Simulation summary

Crystal & Space group & Case & Theory & Remark & Result & experiment \\
\hline
ZrTi4 (110) & I4/m, No. 87 & 13.9 Å thick film & DFT-HSE06 & - & computed energy band gap 0.00 eV & - \\
BaAu4Bi & F-43m & Pt substituting for Au, 1 in 16 & rev-vdW-DF2 & - & DOS within ~0.4 eV of EF 0.367 states/eV per atom & - \\
YScNi2Zn (010) & Imm2, No. 44 & 10.4 Å thick film & DFT-PBEsol & - & surface energy σ 1.65 J/m^2 & - \\
pentavanadium octasulfide & C2/m, No. 12 & - & DFT-r2SCAN & doubtful & b-axis lattice constant 6.691 Å & b = 6.65 Å (powder X-ray diffraction, on the paper's own axes) \\